First-principles data

As measured, TiNi (P21/m) has a volume of 13.68 Å³/atom (diffraction). At the DFT (r2SCAN) level, B2 TiNi shows a V/N of 13.4 Å3/atom.

At the PET-OMat-S (machine-learned potential) level, Si8GeCSn6 [Cm] (+0.8% uniaxial strain along [001]) shows a V/N of 24.3 Å3/atom.

According to TASK, antifluorite K2Se [Fm-3m] (remark: doubtful) has a direction-averaged hole mass m_h (harmonic mean) of 4.326 m_0.

At the DFT-PBE level, InGaScN₃ [I4mm] shows a V/N of 12.1 Å3/atom.

According to DFT-PBEsol, TiNb₃CN₃ [P4/mmm] (biaxial ε_∥ = +1%, (001) plane) has a direction-averaged in-plane stress σ_ip (positive for tension) of 6.122 GPa.

According to PBE+U, Pb₂CrO₄ [I4₁/acd] has a cell parameter a of 5.417 angstrom and a c-axis length of 27.24 angstrom.

At the TPSS level, Zn5SeTe4 [Imm2] shows a computed E_g (direct) of 1.236 eV.

According to DFT (LDA), Rb₂ZnNiCl₆ [P3̄m1] has a magnetic moment of 0.20 μ_B/atom.

At the DFT (LDA) level, InScZnO₄ [R3m] (+2% (0001) biaxial strain, out-of-plane dimension fixed) shows a mean distance to the closest neighbouring atom of 2.035 angstrom, a smallest first-neighbour distance of scandium of 1.985 angstrom and a first-shell Sc bond distance (max.) of 2.120 angstrom.

According to DFT-PBEsol, Hf₂Zr₂C₃N [R3̄m] has a cell parameter a of 3.265 angstrom, a c-axis length of 31.89 angstrom, a ρ_calc of 9.975 g cm⁻³, a mean distance to the closest neighbouring atom of 2.290 angstrom, a smallest first-neighbour distance of carbon of 2.279 angstrom and a first-shell C bond distance (max.) of 2.327 angstrom.

According to hybrid DFT (HSE06), ScCuOTe [Pmm2] (+3% (001) biaxial strain, out-of-plane dimension fixed) has a computed E_g (direct) of 0.468 eV.

At the PET-OMat-S (machine-learned potential) level, Ni₄AuCuSn₂ [R3̄m] shows a lowest zone-centre optic mode frequency (negative when imaginary) of 67.10 1/cm.